Measurements on OsSb2 (Pnnm) find a band gap of 0.21 eV (powder, 298 K, diffuse reflectance). With r2SCAN0, we obtain for OsSb2 (Pnnm) a calculated bandgap of 1.60 eV. With revPBE+D3, we obtain for tetragonal CsPb2Br5 (I4/mcm) a V/N of 34.3 Å3/atom. Calculations on C14 HfMn2 (P63/mmc) with revPBE yield a Hf spin moment of 0.02 μB and a Mn spin moment of 1.47 μB. Experiment gives MnF2 (P42/mnm) a longitudinal speed of sound of 5.742 km/s (rutile, 293 K, Hill average of single-crystal constants, pulse ultrasonic), a transverse speed of sound of 2.802 km/s (rutile, 298 K, isotropic Hill average from single-crystal elastic constants, ultrasonic pulse) and a Debye temperature of 392.4 K (rutile, 293 K, from elastic constants, Hill average of single-crystal constants, pulse ultrasonic). Calculations on rutile manganese(II) fluoride with rVV10 yield a P-wave velocity of 5.65 km s⁻¹, a speed of sound (shear) of 2.48 km s⁻¹ and a T_Debye of 339 K. With DFT-PBE, we obtain for cubic rubidium hexabromostannate a ΔEf of -1.22 eV per atom. In the lab, W (Im-3m) shows a C44 of 160.7 GPa (single crystal, 300 K, adiabatic). Calculations on W (tungsten) with HSEsol yield a single-crystal elastic constant C33 of 619 GPa, a single-crystal elastic constant C44 of 176 GPa and a single-crystal elastic constant C66 of 176 GPa. Calculations on SnBa2CsS4Cl (P21/c) with DFT-PBE yield a unit cell dimension a of 10.074 Å, a lattice constant b of 8.984 Å, a cell length c of 12.778 Å and a lattice angle β of 91.09 degrees. As measured, Fe3Si (Fm-3m) has an ordered moment of 2.2 μB (DO3, for Fe, B site). With optB88-vdW, we obtain for Fe3Si (triiron silicide) (Fm-3m) a Fe spin moment of 2.51 μB.